First-principles data

tetragonal ordered Sr2.5Ca0.5Mg2 [P4/mmm] / r²SCAN / elastic shear modulus: 11.9 GPa / elastic modulus: 29.4 GPa / Poisson's coefficient ν: 0.24 / density ρ: 2.42 g/cm^3 / hydrostatic bulk modulus: 18.8 GPa / universal elastic anisotropy (A_U): 1.5
hexagonal Al5InSr3Ba2 [P-6m2] / r²SCAN / elastic shear modulus: 17.0 GPa / elastic modulus: 43.1 GPa / Poisson's coefficient ν: 0.27 / density ρ: 3.83 g/cm^3 / hydrostatic bulk modulus: 30.9 GPa / universal elastic anisotropy (A_U): 0.51
gamma-CuBr [F-43m] / r²SCAN / elastic shear modulus: 11.6 GPa / elastic modulus: 32.3 GPa / Poisson's coefficient ν: 0.39 / density ρ: 5.27 g/cm^3 / hydrostatic bulk modulus: 49.6 GPa / universal elastic anisotropy (A_U): 1.4 [experimental value: density 5.132 g/cm³ (γ, 289 K, pycnometry), bulk modulus 36.6 GPa (powder, high-pressure neutron diffraction)]
Au2GaAl6 [Immm] / r²SCAN / elastic shear modulus: 51.4 GPa / elastic modulus: 132 GPa / Poisson's coefficient ν: 0.29 / density ρ: 6.39 g/cm^3 / hydrostatic bulk modulus: 103 GPa / universal elastic anisotropy (A_U): 1.1